Q: What does DFT-r2SCAN give for tetragonal AuLi<sub>2</sub>F<sub>5</sub> (space group I4/mcm, #140)?
A: The formation enthalpy is -2.15 eV atom⁻¹.

Q: What does HSEsol give for orthorhombic AgCs<sub>2</sub>Cl<sub>4</sub> (space group Cmce, #64)?
A: The formation enthalpy is -1.45 eV atom⁻¹.

Task: estimate the DFT-r2SCAN result for CrFeRhGe (space group F-43m).
Answer: formation enthalpy -0.14 eV atom⁻¹

Q: What does DFT-r2SCAN give for hexagonal Sn<sub>3</sub>Y<sub>5</sub> (space group P6<sub>3</sub>/mcm, #193)?
A: The formation enthalpy is -0.87 eV atom⁻¹.
In the lab, Sn3Y5 (P63/mcm) shows a formation enthalpy of -582.4 kJ/mol (calorimetry).

Q: What does DFT-r2SCAN give for monoclinic Cu<sub>2</sub>PO<sub>4</sub>F (space group C2/c, #15)?
A: The formation enthalpy is -1.71 eV atom⁻¹.

Task: estimate the DFT-PBE result for monoclinic Ga<sub>5</sub>Rh<sub>9</sub> (space group C2/m, #12).
Answer: formation enthalpy -0.48 eV atom⁻¹

Q: What does DFT-r2SCAN give for Li11Fe2N7 (space group C2)?
A: The formation enthalpy is -0.45 eV atom⁻¹.

Task: estimate the DFT-r2SCAN result for ZrWCo4Ga2 (space group P4/mmm).
Answer: formation enthalpy -0.27 eV atom⁻¹

Q: What does DFT-r2SCAN give for rhombohedral La<sub>2</sub>Si<sub>2</sub>Te (space group R-3m, #166)?
A: The formation enthalpy is -1.21 eV atom⁻¹.

Task: estimate the r²SCAN+rVV10 result for orthorhombic AgRbGe<sub>2</sub>S<sub>5</sub> (space group P222<sub>1</sub>, #17).
Answer: formation enthalpy -0.59 eV atom⁻¹

Task: estimate the DFT-HSE06 result for ZnSO4 (space group I-4).
Answer: formation enthalpy -1.53 eV atom⁻¹
Experimentally, ZnSO4 (Pnma) has a formation enthalpy of -1.6903 eV/atom (298 K).

Q: What does DFT-r2SCAN give for trigonal LiRbSiF<sub>6</sub> (space group P-31c, #163)?
A: The formation enthalpy is -3.38 eV atom⁻¹.

Task: estimate the r²SCAN+rVV10 result for ordered Cs0.5Na0.5SrCl3 (space group Pmn2_1, #31).
Answer: formation enthalpy -2.60 eV atom⁻¹

Q: What does DFT-r2SCAN give for tetragonal HgPbF<sub>3</sub> (space group I4/mmm, #139)?
A: The formation enthalpy is -2.03 eV atom⁻¹.

Q: What does r²SCAN+U give for CoCrO(PO4) (space group Imma)?
A: The formation enthalpy is -2.19 eV atom⁻¹.

Task: estimate the DFT-r2SCAN result for orthorhombic Mo<sub>2</sub>VC<sub>2</sub> (space group Pbcn, #60).
Answer: formation enthalpy -0.30 eV atom⁻¹

Q: What does DFT-r2SCAN give for cubic Mn<sub>4</sub>LaAs<sub>12</sub> (space group Im-3, #204)?
A: The formation enthalpy is -0.34 eV atom⁻¹.

Q: What does DFT-PBE give for Ca2LuNbO6 (space group P21/c)?
A: The formation enthalpy is -3.11 eV atom⁻¹.

Q: What does DFT-HSE06 give for CsSrTaO4 (space group Cmcm)?
A: The formation enthalpy is -2.75 eV atom⁻¹.

Task: estimate the DFT-PBE result for Ba3P2 (space group Immm).
Answer: formation enthalpy -0.96 eV atom⁻¹
Measurements on Ba3P2 (phase not stated) find a formation enthalpy of -118 kcal/mol, or -1.02 eV/atom (298 K).

Q: What does DFT-r2SCAN give for monoclinic MoCrK<sub>4</sub>O<sub>8</sub> (space group P2<sub>1</sub>/m, #11)?
A: The formation enthalpy is -2.21 eV atom⁻¹.

Q: What does DFT-r2SCAN give for trigonal barium metatantalate (BaTa<sub>2</sub>O<sub>6</sub>) (space group P-31m, #162)?
A: The formation enthalpy is -3.27 eV atom⁻¹.

Q: What does DFT-r2SCAN give for monoclinic ScLiS<sub>2</sub> (space group Cm, #8) (without spin polarization)?
A: The formation enthalpy is -1.96 eV atom⁻¹.

Q: What does DFT-r2SCAN give for Li6Ga2Pb (space group P-3m1) (no spin)?
A: The formation enthalpy is -0.36 eV atom⁻¹.

Q: What does DFT-r2SCAN give for cubic FeTeSe (space group P2<sub>1</sub>3, #198)?
A: The formation enthalpy is -0.14 eV atom⁻¹.

Task: estimate the DFT-r2SCAN result for tetragonal Ru<sub>2</sub>LaAs<sub>2</sub> (space group I4/mmm, #139).
Answer: formation enthalpy -0.86 eV atom⁻¹

Task: estimate the r²SCAN+rVV10 result for PtSi2As2 (space group P21).
Answer: formation enthalpy -0.33 eV atom⁻¹

Q: What does r²SCAN+rVV10 give for KNaSnSb2 (space group I-4m2)?
A: The formation enthalpy is -0.38 eV atom⁻¹.

Q: What does r²SCAN+U give for triclinic VZnF<sub>6</sub> (space group P-1, #2)?
A: The formation enthalpy is -2.87 eV atom⁻¹.

Task: estimate the DFT-r2SCAN result for tetragonal TiMg<sub>2</sub>H<sub>6</sub> (space group I4/mmm, #139).
Answer: formation enthalpy 0.00 eV atom⁻¹

Task: estimate the DFT-r2SCAN result for rhombohedral NbTaAg<sub>2</sub>S<sub>4</sub> (space group R3m, #160).
Answer: formation enthalpy -0.90 eV atom⁻¹

Task: estimate the DFT-r2SCAN result for Hf3Nb2Ir3 (space group P63/mcm).
Answer: formation enthalpy -0.79 eV atom⁻¹